Computed values

crystal & space group & system & functional & remark & result & experiment \\
\hline
triclinic ordered LiTa$_{0.5}$Nb$_{2.5}$O$_8$ & P1 & - & SevenNet-0 (machine-learned potential) & - & E$_f$ -2.60 eV per atom & - \\
tetragonal LiBeP & P4/nmm & - & DFT (PBEsol) & - & cell volume per atom 12.7 A^3/atom & volume = 13.15 Å³/atom (diffraction) \\
cubic CdNbCu$_4$ & F$\bar{4}$3m & - & vdW-DF-cx & - & cell volume per atom 13.7 A^3/atom & - \\
tetragonal Ta$_5$Pd & P4/mmm & - & PET-OMat-S (machine-learned potential) & - & bulk modulus B 189 GPa & - \\
Cd3Hg2SeTe4 & R3m & -0.8% biaxial strain in the (10-10) plane & SevenNet-0 (machine-learned potential) & - & E$_{strain}$ 0.647 meV atom⁻¹; mean in-plane stress σ$_∥$ (positive = tensile) -0.365 GPa & - \\
scheelite lutetium niobate & I4$_1$/a & biaxial ε$_∥$ = -0.5%, (001) plane & r2SCAN meta-GGA & - & computed E$_{gap}$ 4.24 eV & - \\
Ca2MgO3 & P-3m1 & - & DFT (PBEsol) & - & bulk modulus B 125 GPa & - \\
monoclinic ZnC$_2$N$_2$S$_2$ & C2/m & - & rVV10 & doubtful & m$_h$* (harmonic average over directions) 1.039 m0 & - \\
orthorhombic Re$_4$CoNiSn$_6$ & Immm & - & SevenNet-0 (machine-learned potential) & - & Voigt–Reuss–Hill shear modulus 19.51 GPa; aggregate Young's modulus Y (VRH) 55.33 GPa; highest zone-center phonon frequency of the computed cell 206.3 cm⁻¹; ν$_H$ 0.418; isotropic aggregate V$_P$ 3.570 km/s; S-wave velocity of the polycrystalline material 1.337 km/s & - \\
triclinic Au$_2$HPS$_4$ & P1 & - & r2SCAN meta-GGA & - & bulk modulus B 7 GPa & - \\
NbNi3 & Fmmm & - & DFT (PBEsol) & - & bulk modulus B 234 GPa & - \\
tetragonal Ba$_2$Mg$_2$P$_2$O & I4/mmm & - & DFT (PBEsol) & - & electron effective mass 0.15 m0 & - \\
rhombohedral GaAl$_6$N$_3$As$_4$ & R3m & - & DFT (PBEsol) & - & E$_f$ -0.36 eV per atom & - \\
hexagonal Ti$_3$Ir$_2$Ga$_3$ & P$\bar{6}$2m & - & MACE-MPA-0 (machine-learned potential) & - & lowest zone-center optical phonon frequency (negative if imaginary) 70.83 cm⁻¹ & - \\
monoclinic ordered In$_{0.2}$Al$_{0.8}$Sb$_{0.4}$P$_{0.6}$ & Cm & - & HSE06 hybrid DFT & - & electron effective mass 0.34 m0 & - \\
tetragonal ZrSc$_7$Bi$_4$ & I$\bar{4}$2m & - & PET-OMat-S (machine-learned potential) & - & cell volume per atom 24.9 A^3/atom & - \\